First-principles data

Formula; Space group; Case; Method; Volume [Å³/atom]; observed
FeZn13; C2/m; +0.8% biaxial strain in the (001) plane; GGA-PBEsol; 13.9; unstrained FeZn13 (C2/m): volume = 14.66 Å³/atom (293 K, diffraction)
LuOI; P4/nmm; -; PET-OMAD-S+D3(BJ) (machine-learned potential); 20.5; volume = 22.80 Å³/atom (293 K, diffraction)
ordered In0.75Ga0.25Te0.5Se0.5; P3m1; under uniaxial strain of +1.6% in the [11-20] direction; SevenNet-l3i5+D3(BJ) (machine-learned potential); 31.5; -
GaAl5P5Sb; Cm; -; PET-OMat-S (machine-learned potential); 22.2; -
ordered Hf0.5Zr0.5O2; C2/c; -; rev-vdW-DF2; 11.1; -
WMo3S4Te4; P3m1; -; rev-vdW-DF2; 21.5; -
Mg2TeSe; P-6m2; -; GGA-PBEsol; 23.0; -
Sr2TiRuO6; P4/mmm; -; PET-OMAD-S (machine-learned potential); 11.8; -